Simulation summary

Calculations on phosphorus-site selenium in Mg2PBr (Cm) (under -3% of biaxial strain in the (11-20) plane (on the ordered crystal's own axes), 25% Se) with DFT-PBE yield a lattice constant a of 7.197 Å, a lattice constant b of 4.447 Å, a lattice constant c of 7.330 Å, a mean distance from the doped site to its 4 nearest neighbours of 2.610 Å and a change in volume per atom of 1.688 %.
With LAK, we obtain for a neutral vacant potassium site in potassium copper sulfide KCu4S3 (P4/mmm) (32-atom cell) a density of states within about 0.4 eV of the Fermi level of 0.564 states/eV per atom.
Calculations on the (11-20) surface of Cr2AsSb (P-6m2) (7.6 Å film) with DFT-PBE yield a surface energy of 1.01 J/m2.
With DFT-r2SCAN, we obtain for Re2YSiC (Cmcm) a calculated band gap of 0.00 eV.
With DFT-PBEsol, we obtain for neutral interstitial copper in thorium copper silicide ThCu2Si2 (I4/mmm) (25-atom cell, from the pure elements) a formation energy of 3.31 eV.
Calculations on a neutral S interstitial in Mo2STe3 (P3m1) (24-atom cell, from the pure elements) with DFT (LDA) (remark: doubtful: it includes the strain energy of another functional's geometry) yield a formation energy of 0.83 eV.
Calculations on a (110) thin film of sodium selenide Na2Se (about 10 Å thick, with Ag for the outermost Na) with DFT-r2SCAN yield an ionization potential of 5.71 eV.
Calculations on the cubic Ti2C (001) surface (4.3 Å film) with DFT-PBE yield a work function of 3.75 eV.
Calculations on a free-standing 2D crystal of gallium telluride GaTe (R3m) (3 layers) with r²SCAN+D3(BJ) yield a mean distance to the nearest neighbour of 2.546 Å, a height between the outermost atoms of 21.90 Å and a mean spacing of the layers of 8.477 Å.
Calculations on indium-site lead (site 1 of 3) in In7PAs6 (R3) (1 in 14) with DFT-r2SCAN yield a substitution energy of 1.42 eV.
Calculations on a free-standing 2D crystal of ordered InTe0.25Se0.5S0.25 (Cm) (2 layers) with r²SCAN+D3(BJ) (remark: doubtful) yield an ionization potential of 5.58 eV.
With WC, we obtain for the ordered PdGe0.5Si0.5 (100) surface (Pmn2_1) (5.2 Å film) a work function of 4.54 eV.
Calculations on O substituting for N (next to 4 Ga) in Ga5AlN3P3 (P3m1) (1 in 12) with r²SCAN+rVV10 (remark: doubtful) yield a substitution energy of -1.59 eV.
With DFT-r2SCAN, we obtain for the (010) face of titanium molybdenum nitride TiMo3N2 (Imm2) (6.3 Å film) a work function of 3.80 eV.
Calculations on the copper nickel selenide CuNiSe2 (P3m1) with SevenNet-l3i5 (machine-learned potential) yield a volume of 19.0 Å³/atom.
With PBE0@PBE, we obtain for alpha-GeS a calculated band gap of 2.34 eV. In the lab, GeS (Pnma) shows a band gap of 1.74 eV (orthorhombic, 4.2 K).
With DFT-PBEsol, we obtain for the VGeSn (010) surface (Fdd2) (4.5 Å film) a surface energy of 1.13 J/m2.
With PET-OMat-S+D3(BJ) (machine-learned potential), we obtain for the ordered CdSe0.6Te0.4 (100) surface (Imm2) (6.8 Å film) a surface energy of 0.42 J/m2.
Calculations on the hafnium tin sulfide HfSnS4 (Imma) with DFT-PBEsol yield a bulk modulus of 41 GPa.
Calculations on the aluminum vanadium carbide AlVC2 (R3m) with DFT-r2SCAN yield a calculated widest gap near the Fermi level of 0.930 eV and a calculated gap between filled and empty levels of 0.930 eV.
Calculations on the (11-20) face of indium aluminum sulfide InAlS3 (R3c) (9.4 Å film) with DFT-PBEsol yield an ionization potential of 6.17 eV.
With DFT-PBE, we obtain for the ordered NbAs0.5P0.5 (010) surface (Imm2) (3.4 Å film) an ionization potential of 4.86 eV.
With DFT-PBEsol, we obtain for germanium-site bismuth (6-fold site) in ZrSi2-type HfGe2 (25% Bi) a density of states within about 0.4 eV of the Fermi level of 0.459 states/eV per atom.
With DFT-HSE06, we obtain for the (100) face of cerium oxide CeO2 (I4_1/amd) (8.5 Å film) a calculated smallest direct gap of 3.497 eV. In the lab, bulk CeO2 (cubic fluorite, Fm-3m) shows a smallest direct gap of 3.27 eV (powder, UV-vis absorption).